Calculated properties

monoclinic Ag11 Cu1 Sn4 [Pm, monoclinic], (001) in-plane biaxial strain of -1% by DFT (PBE) → distance from silver to the furthest atom in its first coordination sphere 3.176 Å, out-of-plane strain ε_⊥ for the (001) orientation 1.256 %
monoclinic Nb1 O4 Ta1 [P2_1/c, monoclinic], (010) in-plane biaxial strain of -0.5% by MACE-MPA-0 (machine-learned potential) → ΔE vs. the undeformed cell 0.409 meV atom⁻¹, mean in-plane normal stress in the tension-positive convention -1.095 GPa
tetragonal I2 Li4 Se2 Sr1 [P4/mmm, tetragonal] by DFT (PBEsol) → mean atomic volume 27.4 Å^3/atom
rhombohedral Co4 Fe2 In1 Si1 [R-3m, rhombohedral] by DFT (PBEsol) → net spin moment 1.34 Bohr magnetons per atom
LaPb2TaO6 [C2/m], +1.5% biaxial strain in the (001) plane by MACE-MPA-0 (machine-learned potential) → mean atomic volume 15.9 Å^3/atom
cubic Ba2 Nb1 O6 Y1 [Fm-3m, cubic] by DFT (PBE) (remark: doubtful) → harmonic average of the effective mass of holes over crystal directions 1.403 mₑ
TaC [P3m1], at 8 GPa by DFT (PBEsol) → mean atomic volume 13.3 Å^3/atom [measured: TaC (Fm-3m) at ambient pressure: volume = 11.04 Å³/atom (diffraction)]
L12 ScAl3, +1.5% (001) biaxial strain, out-of-plane dimension fixed by PET-OMat-S (machine-learned potential) → ΔE vs. the undeformed cell 4.725 meV atom⁻¹, mean in-plane normal stress in the tension-positive convention 2.841 GPa
trigonal Ge1 Se4 Sn1 [P-3m1, trigonal] by DFT (LDA) (remark: doubtful: it relaxed to a cell whose proportions differ from the given one's by over 8%) → wavenumber of the lowest-lying optical phonon at the Brillouin zone centre (negative if imaginary) 38.55 1/cm
monoclinic Ge1 Mg2 O6 Sn1 [Cc, monoclinic], (100) in-plane biaxial strain of +0.5% by AM05 → calculated band gap 2.10 eV
Cd8S7Se [P3m1] by PBE+D3 (remark: doubtful: it includes the strain energy of another functional's geometry) → E_form -0.67 eV per atom
rhombohedral BaTiO3, uniaxially strained by +0.8% along [0001] by revPBE → calculated direct gap E_g,dir 2.797 eV [measured: unstrained BaTiO3 (tetragonal, P4mm): smallest direct gap = 3.13 eV (single crystal, 298 K, from k^2 extrapolation, optical absorption edge)]
hcp Y [P6_3/mmc, hexagonal], under 4.5 GPa pressure by PET-MAD-S 1.6 (machine-learned potential) → mean atomic volume 30.0 Å^3/atom [measured: Y (P63/mmc) at ambient pressure: volume = 33.79 Å³/atom (diffraction)]
HfTiO4 [P-4m2], at 20 GPa by hybrid DFT (HSE06) → calculated direct gap E_g,dir 4.033 eV
Sn1 Te1, 2D form by revPBE → calculated band gap 0.86 eV
monoclinic Ni1 Pt3 Si2 V2 [Pm, monoclinic] by DFT (r2SCAN) (remark: doubtful: it includes the strain energy of another functional's geometry) → E_form -0.51 eV per atom
trigonal Ga1 In3 Se4 [P3m1, trigonal], +2% (10-10) biaxial strain, out-of-plane dimension fixed by PBE+D3(BJ) → mean NN distance 2.623 Å, minimum first-shell distance around Ga 2.542 Å, distance from gallium to the furthest atom in its first coordination sphere 2.639 Å
KYF4 [R-3m], +3% shear strain between [0001] and [1-100] by DFT (PBE) (remark: without LO-TO splitting) → maximum zone-center phonon frequency (no LO-TO splitting) 437 1/cm
SnAg2Cu [Fm-3m], at 12 GPa by DFT (PBE) (remark: doubtful) → ⟨v_F⟩ 12.14 10⁵ m/s
cubic Bi1 Ca1 Na1 Nb1 O6 [F-43m, cubic] by DFT (PBEsol) → electronic density of states near the Fermi level (within about 0.2 eV) 0.173 states/eV per atom
orthorhombic Ir1 Pt1 Si2 [Pmn2_1, orthorhombic] by DFT (LDA) → mean atomic volume 14.2 Å^3/atom
rhombohedral Mn1 Se1 [R-3m, rhombohedral], at the lattice parameters of MnS by PBE0 → net spin moment 0.00 Bohr magnetons per atom
In1 Sb1, uniaxially strained by -1% along [001] by DFT (PBE) → mean atomic volume 36.0 Å^3/atom [measured: unstrained In1 Sb1 (F-43m): volume = 33.85 Å³/atom (diffraction)]
Bi3Te2S [P-3m1] by PBE+D4 → mean atomic volume 31.5 Å^3/atom